| Formula | Space group | Case | Theory | Remark | Result | experiment |
|---|---|---|---|---|---|---|
| CrCoPt2 | P4/mmm | +4.5% biaxial strain in the (001) plane, other dimensions held | MGGAC | doubtful | mean Fermi velocity 2.697 10⁵ m/s | - |
| trigonal ScTiGeN | P-3m1 | - | GGA-PBEsol | - | bulk modulus 143 GPa | - |
| tetragonal Zr2MnPt9 | P4/mmm | - | r²SCAN+SOC | - | net moment 0.41 μB/atom | - |
| rhombohedral ZrSe2 | R-3m | - | MS-PBEl | - | computed smallest direct gap 1.329 eV | ZrSe2 (P-3m1): smallest direct gap 1.61 eV |
| Hf2Mn | C2/m | on the lattice of Hf2Mo | HSE06 | - | density of states within about 0.2 eV of the Fermi level 0.611 states/eV per atom; spin polarisation near the Fermi level 23.51 %; largest spin moment on one atom 4.199 μB | - |
| cubic W3Ir | Pm-3n | constrained to the V3Ir lattice | r²SCAN | - | mean distance to the nearest neighbour 2.451 Å; mean distance from the W site to its 14 nearest neighbours 2.767 Å | - |
| cubic Mn4Rh4CoIr3Si4 | P-43m | - | HSE06 | - | computed band gap 0.00 eV | - |
| tetragonal Zr2SiGeO8 | I-4m2 | - | MACE-MPA-0+D3(BJ) (machine-learned potential) | - | energy of formation -3.03 eV/atom | - |